Simulation summary

1. sodium iodide (NaI) [P6$_{3}$/mmc, hexagonal]: LDA (remark: doubtful: it includes the strain energy of another functional's geometry) formation energy -1.47 eV/atom [measured: NaI (Fm-3m): formation enthalpy = -287.9 kJ/mol, or -1.492 eV/atom (298 K, thermochemical table)]
2. NbVLi$_{2}$O$_{6}$ [R3, rhombohedral], constrained to the Li$_{2}$TaNbO$_{6}$ lattice: GGA-PBE theoretical smallest direct gap 2.720 eV
3. Co2Ag3Cu11 [P3m1]: PW91 magnetic moment 0.19 μB/atom
4. Zn$_{4}$S$_{2}$SeTe [Pmm2, orthorhombic], biaxially strained by -2% in the (010) plane: Stillinger-Weber (force field) energy relative to the unstrained cell 8.630 meV/atom, mean in-plane stress, positive in tension -3.095 GPa
5. stishovite (SiO2) [P42/mnm], at 12 GPa: GGA-PBEsol volume 7.7 Å³/atom [measured: SiO2 (P42/mnm) at ambient pressure: volume = 7.75 Å³/atom (diffraction)]
6. PbSi2C3 [P3m1]: GGA-PBEsol lattice constant a 3.282 Å, lattice constant c 8.171 Å, density 6.521 g/cm³, mean distance to the nearest neighbour 1.926 Å
7. WVGeSi3 [P4mm]: SevenNet-l3i5 (machine-learned potential) formation energy -0.28 eV/atom
8. HfSiO4 [Imm2]: HSEsol theoretical smallest direct gap 6.433 eV